Simulation summary

Within DFT (PBE), Pt2Si3 (space group P-3m1) is found to have a V/N of 16.3 Å³/atom.

orthorhombic HfTiN (hafnium titanium nitride) (space group Pmn2<sub>1</sub>) was studied in DFT (PBEsol), where its V/N equals 13.5 Å³/atom.

Within DFT (PBE), PtNi3 (space group Cmmm) is found to have a V/N of 12.3 Å³/atom.

Within TPSS, orthorhombic Mg<sub>5</sub>HgO<sub>6</sub> (magnesium mercury oxide) (space group Cmmm) is found to have a V/N of 10.7 Å³/atom.

Within rev-vdW-DF2, tetragonal CdAlGaS<sub>4</sub> (cadmium aluminum gallium sulfide) (space group I-4) ((110) biaxial strain, ε = -3%) is found to have a V/N of 21.8 Å³/atom.

NaLaZr2O6 (space group P4/mmm) (at 4 GPa) was studied in r2SCAN meta-GGA, where its V/N equals 13.6 Å³/atom.

monoclinic LaYSc<sub>2</sub>O<sub>6</sub> (lanthanum yttrium scandium oxide) (space group Cm) was studied in DFT (PBEsol), where its V/N equals 13.0 Å³/atom.

orthorhombic MgSiP<sub>2</sub>O<sub>8</sub> (space group Amm2) was studied in r2SCAN meta-GGA, where its V/N equals 10.1 Å³/atom.

Within DFT (PBEsol), orthorhombic InBAsP (space group Pmn2<sub>1</sub>) ((001) biaxial strain, ε = -0.8%) is found to have a V/N of 18.5 Å³/atom.

WP2 (space group Cmc21) was studied in DFT (PBE), where its V/N equals 14.9 Å³/atom. When it is measured, the volume is 14.64 Å³/atom (diffraction).

Lu2ScAlO6 (space group P-6m2) was studied in DFT (PBEsol), where its V/N equals 12.1 Å³/atom.

tetragonal ordered Ga<sub>0.8</sub>Al<sub>0.2</sub>As (space group I-4m2) was studied in DFT-LDA, where its V/N equals 22.2 Å³/atom.

ThB12 (space group Fm-3m) (at 5 GPa) was studied in r2SCAN+rVV10, where its V/N equals 8.3 Å³/atom.

Within DFT (PBEsol), cubic Li<sub>2</sub>AgSn intermetallic (space group Fm-3m) is found to have a V/N of 16.6 Å³/atom. Experimentally, it has a volume of 17.68 Å³/atom (diffraction).

TiReS4 (space group P-6m2) was studied in r2SCAN+D3(BJ), where its V/N equals 18.3 Å³/atom.

tetragonal Ba<sub>4</sub>PbSn<sub>5</sub>O<sub>15</sub> (barium lead tin oxide) (space group P4/mmm) was studied in MACE-MPA-0 (machine-learned potential), where its V/N equals 14.5 Å³/atom.